In the lab, bulk CdBr2 (R-3m) shows a band gap of 4.5 eV. We ran PBE+D3(BJ) on a 2D sheet of CdCl2-type CdBr2 (2 monolayers) and found that its computed lowest direct band-gap energy E_dir is 3.062 eV.
In experiments on WS2 (R3m), the electron affinity is 3.62 eV (film, 1 layer, inverse photoemission with UPS). When a 2D sheet of WS2 (P63/mmc) (2 monolayers) is calculated with rev-vdW-DF2, the electron affinity χ is 4.16 eV.
We ran MACE-MPA-0 (machine-learned potential) on CuTa (R-3m) and found that its formation enthalpy is 0.25 eV/atom.
We ran PBE+D3(BJ) on a neutral Pt antisite on the Se site (site 2 of 2) in Pt3S2Se4 (P-3m1) (36 atoms/cell) and found that its average outward relaxation of the first-neighbor shell around the defect is -0.040 angstrom and its displacement d_max of the most displaced host atom is 0.146 angstrom.
When a neutral Cl antisite on the N site in FeOCl-type HfNCl (24 atoms/cell) is calculated with PBE+D3(BJ), the average outward relaxation of the first-neighbor shell around the defect is 0.049 angstrom and the displacement d_max of the most displaced host atom is 0.411 angstrom.
When Ag substituting for Cu in BaLaCuBO5 (P4bm) (1 in 4) is calculated with vdW-DF-cx, the DOS near EF (about ±0.4 eV) is 0.089 states/eV per atom.
When a sheet of MnP2SnSeS5 is calculated with r2SCAN (remark: doubtful: it includes the strain energy of another functional's geometry), the mixing energy relative to isostructural MnP2SnS6 and MnP2SnSe6 sheets is 0.392 meV atom⁻¹.
We ran LDA on the (110) surface of chalcopyrite InCuTe2 (4.4 Å thick film) and found that its IP is 5.00 eV.